Formula, Symmetry, System, Theory, Remark, Computed electronic band gap [eV], experiment
ditungsten boride (W₂B), #140, "(101) slab, 7.2 Å thick film", GGA-PBEsol, -, 0.00, "bulk W2B (I4/mcm): band gap = 0 eV (a metal, no gap)"
rhodium (Rh), #166, "(0001) slab, 4.4 Å thick film", GGA-PBEsol, -, 0.00, "bulk Rh (Fm-3m): band gap = 0 eV (a metal, no gap)"
K2SiH6, P-3m1, "(11-20) surface, 7.9 Å film", HSE, -, 2.24, -
Co₂Zr₃Ge₄, #12, -, mBEEF, -, 0.00, -
tetragonal Heusler FeRh₂Sn, -, -, HSE03, -, 0.00, -
CoTeBr, #12, "nanosheet, 3-layer slab", HSE, -, 1.52, -
Nb3VSe8, Imm2, -, HSE06+D3(BJ), -, 0.00, -
Mg₅In₄Al(110), #123, 9.0 Å thick film, HSE, -, 0.00, -
Pb₂AlBiO₆, #225, -, M06-SX, -, 2.10, -
YCu₃Ga₂(101̄0), #194, 10.6 Å thick film, GGA-PBEsol, -, 0.00, -
WMo, -, "slab cut parallel to the (100) plane, ~8 Å thick, outermost Mo replaced by Ru", HSE, -, 0.00, -
TiNiGe2, P4/nmm, "(100) surface, 11.0 Å film", AM05, -, 0.00, -
Ga₅P₂Sb₃(100), #44, 8.3 Å thick film, GGA-PBEsol, -, 0.79, "GaP0.40Sb0.60 (alloy, zinc blende, F-43m): band gap = 1.04 eV (film, 300 K, spectroscopic ellipsometry)"
TiNiSnS3, P21/m, "sheet, 3 layers", vdW-DF2, -, 0.00, -
SnNi2Se2S, C2/m, -, HSE, doubtful: it relaxed to a cell whose proportions differ from the given one's by over 8%, 0.26, -
Pd₆Sn₂Si(101̄0), #189, 18.0 Å thick film, GGA-PBEsol, -, 0.00, -
CrFe₂PtPd₂, #12, -, r²SCAN, -, 0.00, -
BaMgAsF, -, "slab cut parallel to the (100) plane, ~11 Å thick, indexed on the ordered crystal's axes, outermost As replaced by Bi", HISS, -, 0.97, -
CsClF₂(010), #12, 12.1 Å thick film, TASK, -, 4.24, -
SrCuNiF₆(100), #5, 8.1 Å thick film, HISS, -, 5.59, -
In₄Bi₃Sb, #107, -, r²SCAN, doubtful: it relaxed to a cell whose proportions differ from the given one's by over 8%, 0.00, -
LaYCu₂Si₂(112̄0), #164, 4.1 Å thick film, HSE, -, 0.00, -
RaPo(001), #225, 14.6 Å thick film, r²SCAN, -, 2.10, -
Ta₂Co₃Cu₃(010), #8, 3.6 Å thick film, HISS, -, 0.00, -